DFT results

Formula; Symmetry; System; Theory; Remark; Result; measured
RuIn3; P42/mnm; -1% biaxial strain in the (110) plane; DFT-HSE06; -; "computed lowest direct band-gap energy E_dir 1.026 eV; total energy per atom referenced to zero strain 2.669 meV atom⁻¹; mean in-plane normal stress in the tension-positive convention -1.936 GPa"; -
ZrCo4Sn; F-43m; -; DFT-HSE06; -; "D(E) averaged from about 0.2 eV below to about 0.2 eV above EF 0.200 states/eV per atom; spin polarisation in the vicinity of the Fermi level -47.05 %; maximum local spin moment 1.945 μ_B"; -
Lu₂ZrIn; P4/mmm; with the lattice vectors of Sc₂ZrIn; HISS; -; computed band gap 0.0 eV; -
Mg2Zn3Se4Te; Imm2; -; SevenNet-0 (machine-learned potential); without LO-TO splitting; highest phonon wavenumber at q = 0 (without LO–TO splitting) 288 1/cm; -
Ta2VCo2Cu; C2/m; -; PBEsol+SOC; -; D(E) averaged from about 0.2 eV below to about 0.2 eV above EF 1.137 states/eV per atom; -
CaCu₂InS₄; I4̄2m; -; PBEsol+SOC; -; D(E) averaged from about 0.2 eV below to about 0.2 eV above EF 0.319 states/eV per atom; -
Bi4Se4ICl3; Cm; -; DD-r²SCANH; -; computed band gap 2.0 eV; -
wolframite NiWO₄; -; -0.75% biaxial strain parallel to (010); MACE-MPA-0 (machine-learned potential); not the ground state; volume 11 A^3/atom; unstrained NiWO4 (P2/c): volume 10.65 Å³/atom (diffraction)
MgSe; P4/nmm; -; r²SCAN+D3(BJ); -; computed band gap 2.8 eV; MgSe (zincblende, F-43m): band gap 4.0 eV
MnCo5Pd2; I4/mmm; -; DFT-PBEsol; -; lowest optical phonon frequency at Γ (imaginary shown as negative) 66.40 1/cm; -
MgNa2SnTe4; I-4; -; rev-vdW-DF2; -; volume 37 A^3/atom; -
Cd2Mg2SeTe3; R3m; -; PET-OMAD-S (machine-learned potential); -; volume 32 A^3/atom; -
V₂MoFe; Fm3̄m; -; DFT-HSE06; -; bulk modulus 249 GPa; -
MnV₂S₄; P1̄; -; DFT-PBEsol; not the ground state; net spin moment 0.0 μ_B/atom; -
Ca₄AsPO; I4mm; -; DFT-PBEsol; -; formation energy per atom -1.7 eV/atom; -
Tl₂CdZnF₆; P4/mmm; at 2 gigapascals; DFT-PBEsol; -; computed band gap 3.5 eV; -
KRhO2; R3m; -; DFT-PBEsol; -; bulk modulus 124 GPa; -
Mg₃RhGa₂; Immm; -; DFT-r2SCAN; -; volume 18 A^3/atom; -
FrCsAt₂; P4/mmm; +1.6% (001) biaxial strain, out-of-plane dimension fixed; HLE17; -; computed band gap 3.9 eV; -
TiMn₂Ga; Fm3̄m; -; WC; doubtful; "D(E) averaged from about 0.2 eV below to about 0.2 eV above EF 0.637 states/eV per atom; mean Fermi speed 1.870 10⁵ m/s; spin polarisation in the vicinity of the Fermi level -56.37 %; maximum local spin moment 1.966 μ_B"; -
Mg₂Pd₃As; C2/m; -; DFT (LDA); -; D(E) averaged from about 0.4 eV below to about 0.4 eV above EF 0.359 states/eV per atom; -
GaAlN₂; R3̄m; +1.6% axial strain in the [112̄0] direction; DFT-r2SCAN; -; "total energy per atom referenced to zero strain 3.331 meV atom⁻¹; σ_uniaxial (tensile > 0) 7.352 GPa"; -
Ca2CuAuO4; P4/mmm; -; DFT-r2SCAN; without LO-TO splitting; highest phonon wavenumber at q = 0 (without LO–TO splitting) 821 1/cm; -
K₂ZnZrS₄; P2/m; -; DFT (LDA); -; lowest optical phonon frequency at Γ (imaginary shown as negative) -36.54 1/cm; -
ilmenite-type TiNiO₃; -; -; PBEsol+DMFT; not the ground state; "largest long-lived d-shell local moment in the paramagnetic state 1.845 μ_B; max. d-shell μ_inst 1.892 μ_B"; -
Hf₂RuN₃; Immm; -; HISS; -; computed band gap 0.0 eV; -
WTi₂Pt; P4/mmm; -; DFT-r2SCAN; -; formation energy per atom -0.6 eV/atom; -
MgZn₂P₂; P3̄m1; -; DFT-PBEsol; -; "elastic stiffness constant C13 36.39 GPa; elastic stiffness constant C33 141.8 GPa; elastic stiffness constant C44 31.25 GPa; Poisson's ratio (Hill) 0.271; speed of sound (longitudinal, polycrystalline) 5.676 km/s; vt (polycrystal) 3.181 km/s"; -
Pd₂CuSn₄; R3̄m; shear strain of +1.8% between the [0001] and [11̄00] directions; PET-OMAD-S (machine-learned potential); without LO-TO splitting; highest phonon wavenumber at q = 0 (without LO–TO splitting) 224 1/cm; -
LaPdGa2Si; Imm2; -; HSEsol; -; D(E) averaged from about 0.2 eV below to about 0.2 eV above EF 0.191 states/eV per atom; -
BaHfSb2O8; C2/m; -; r²SCAN+D3(BJ)-ATM; -; "lowest optical phonon frequency at Γ (imaginary shown as negative) -27.68 1/cm; ⟨ε∞⟩ 3.369; directionally averaged long-wavelength refractive index 1.835"; -
BaTa₂O₆; P4/mmm; -; DFT (LDA); -; formation energy per atom -3.3 eV/atom; -